Computed values

Calculations on the tetragonal CdMgTe2 (110) surface (space group I-42d) (thickness t = 11.4 Å) with LDA (remark: doubtful: it includes the strain energy of another functional's geometry) yield an E_surf of 0.44 J m⁻². With HSE06@PBE, we obtain for the monoclinic Al2Ga2P3As (010) surface (space group Cm) (thickness t = 5.9 Å) a calculated energy band gap of 1.76 eV. With MACE-MPA-0 (machine-learned potential), we obtain for monoclinic Ag2NaLiO2 (space group C2/c) a formation energy of -0.92 eV/atom. Calculations on a two-dimensional crystal of monoclinic arsenic selenide (layer count 1) with PBE+D3(BJ) yield an E_vac − E_VBM of 5.25 eV. With GGA-PBEsol, we obtain for the monoclinic Ti2HfN3 (010) surface (space group C2/c) (thickness t = 13.8 Å) a density of states N(E) averaged over approximately EF ± 0.2 eV of 0.435 states/eV per atom. With optB88-vdW, we obtain for the orthorhombic PdSeS (010) surface (space group Pca21) (thickness t = 5.7 Å) an E_vac − E_VBM of 5.42 eV. With GGA-PBE, we obtain for B19 PtMo (remark: doubtful: the average over energy may be far from the value at the Fermi level itself, and can even change the other way) a density of states N(E) averaged over approximately EF ± 0.4 eV of 0.683 states/eV per atom. Calculations on the (101) surface of Th2Ag (space group I4/mcm) (4.5 Å film) with PET-MAD-S 1.6 (machine-learned potential) yield an E_surf of 1.23 J m⁻². With MACE-MPA-0 (machine-learned potential), we obtain for a neutral vacant Ge site (Va_Ge) (6-fold site) in monoclinic Sn2Ge3SiN8 (space group C2/m) (28-atom cell, chemical potentials of the pure elements) a formation energy E_f of 5.34 eV. With r2SCAN+rVV10, we obtain for the cubic GaNi2Mg (110) surface (space group Fm-3m) (thickness t = 8.3 Å) a WF of 4.38 eV. With SevenNet-l3i5 (machine-learned potential), we obtain for neutral S on the Se site (S_Se) in a sheet of WSSe (36-atom cell, chemical potentials of the pure elements) a formation energy E_f of -0.40 eV. With TPSS, we obtain for neutral Se on the Pb site (Se_Pb) in rock-salt lead(II) selenide (in the lead-rich limit, using a cell of 32 atoms) (remark: doubtful: it includes the strain energy of another functional's geometry) a formation energy E_f of 3.86 eV. With LDA, we obtain for a two-dimensional crystal of WTe2 (tungsten telluride) an EA of 3.71 eV. Calculations on AlVTe4 (space group P2/m) with PBE+D3(BJ) yield an average interlayer spacing of 6.113 Å. With GGA-PBE, we obtain for cubic KCsTeCl6 (space group F-43m) a volume per atom of 33.3 Å^3/atom. With WC, we obtain for a neutral O vacancy (next to 3 Si) in SnSi3O8 (space group Cmmm) (24-atom cell, from the pure elements) (remark: doubtful: it includes the strain energy of another functional's geometry) a formation energy E_f of 6.22 eV. With PBE+D3(BJ), we obtain for monoclinic SnNbS4 (space group C2/m) a volume per atom of 21.0 Å^3/atom. Calculations on the (10-10) surface of lonsdaleite (C) (space group P63/mmc) (17.4 Å film, hydrogen-capped) with r²SCAN (remark: doubtful: it includes the strain energy of another functional's geometry) yield a surface energy γ relative to the bulk crystal and gas-phase H2 of -0.670 J m⁻². With PBE+D3, we obtain for the (11-20) surface of rhombohedral InGaZnO4 (IGZO) (space group R3m) (thickness t = 5.0 Å) an EA of 4.67 eV. Calculations on rhombohedral AuPd (space group R-3m) with EAM (force field) yield a volume per atom of 15.8 Å^3/atom. With LAK, we obtain for the zinc-blende ZnS (110) surface (space group F-43m) (thickness t = 7.7 Å) an EA of 3.18 eV. Measurements on the (110) surface of ZnS (F-43m) find an electron affinity of 3.8 eV ((110) face, photoemission ionisation energy minus band gap). With GFN1-xTB (tight binding), we obtain for a neutral Pd vacancy in Pd (space group Fm-3m) (27-atom cell, from the pure elements) a formation energy E_f of 0.86 eV. Measurements on Pd (fcc, Fm-3m) find a vacancy formation energy of 1.85 eV. Calculations on a Hf-on-Ti substitution (Hf_Ti) (site 2 of 2) in rhombohedral Ti3WC4 (space group R-3m) (1 of 12 replaced) with GGA-PBE yield a density of states N(E) averaged over approximately EF ± 0.4 eV of 0.284 states/eV per atom. With GGA-PBE, we obtain for tetragonal Co3Fe2 (space group I4/mmm) a formation energy of -0.04 eV/atom.